Compound & Space group & Case & Method & Remark & Result & measured \\
\hline
calcium difluoride (CaF₂) & No. 62 & point defect Pb_Ca, 1 in 8 & LDA+U & - & calculated widest gap near the Fermi level 5.744 eV; calculated gap between filled and empty levels 5.744 eV & undoped CaF2 (Fm-3m): band gap 12.1 eV \\
rhombohedral potassium metaniobate & No. 160 & point defect In_Nb, 1 in 7 & HSE06 & - & calculated widest gap near the Fermi level 3.140 eV; calculated gap between filled and empty levels 0.000 eV; largest spin moment on one atom 0.169 μB & - \\
GeS2 & I-42d & Se substituting for S, 1 in 32 & PBEsol & - & calculated widest gap near the Fermi level 2.266 eV; calculated gap between filled and empty levels 2.266 eV & undoped GeS2 (phase not stated): band gap 3.4 eV \\
ZrHfS₂Se₂ & No. 11 & neutral point defect Se_Hf, 24-atom cell & HSE06+D3 & - & calculated widest gap near the Fermi level 1.461 eV; calculated gap between filled and empty levels 1.461 eV & - \\
MnCa₂Br₆ & - & nanosheet & r2SCAN+rVV10 & - & calculated widest gap near the Fermi level 3.213 eV; calculated gap between filled and empty levels 3.213 eV & - \\
LiNa₃Cs₂As₂ & No. 6 & point defect K_Na (next to 3 As, 1 Li and 2 Na), 1 in 12 & HISS & - & calculated widest gap near the Fermi level 1.157 eV; calculated gap between filled and empty levels 1.157 eV & - \\
B-divanadium pentoxide & - & point defect Cl_O (site 1 of 3), 3.33% Cl & HSE06 & - & calculated widest gap near the Fermi level 1.510 eV; calculated gap between filled and empty levels 0.956 eV; largest spin moment on one atom 0.567 μB & undoped V2O5 (Pmmn): band gap 2.1 eV \\
Cu₄K₈RaRb₁₁Sb₈ & No. 160 & - & HSE06 & - & calculated widest gap near the Fermi level 1.399 eV; calculated gap between filled and empty levels 0.000 eV & - \\
rock-salt aluminium nitride & - & point defect Cl_N, 3.7% Cl & PBEsol & doubtful: the moment doesn't fit the electron count, so bands are partly filled on this k-mesh & calculated widest gap near the Fermi level 3.712 eV; calculated gap between filled and empty levels 0.000 eV & undoped AlN (phase not stated): band gap 6.28 eV (5 K, direct, optical absorption) \\
Zn₃CdS₂Se₂ & No. 38 & point defect As_S (next to 2 Cd and 2 Zn), 25% As & TASK & doubtful: the moment doesn't fit the electron count, so bands are partly filled on this k-mesh & calculated widest gap near the Fermi level 1.748 eV; calculated gap between filled and empty levels 0.000 eV & - \\
AlNaK₂P₂ & No. 72 & point defect Sr_K, 1 in 8 & DD-r2SCANH & doubtful: the moment doesn't fit the electron count, so bands are partly filled on this k-mesh & calculated widest gap near the Fermi level 2.161 eV; calculated gap between filled and empty levels 0.000 eV; net spin moment of the cell 0.750 μB; largest spin moment on one atom 0.076 μB & - \\
ordered AgBr₀.₇₅I₀.₂₅ & No. 121 & - & r2SCAN & - & calculated widest gap near the Fermi level 1.558 eV; calculated gap between filled and empty levels 1.558 eV & AgBr0.75I0.25 (alloy, Fm-3m): band gap 2.45 eV (4.2 K, analysis of the indirect optical absorption edge) \\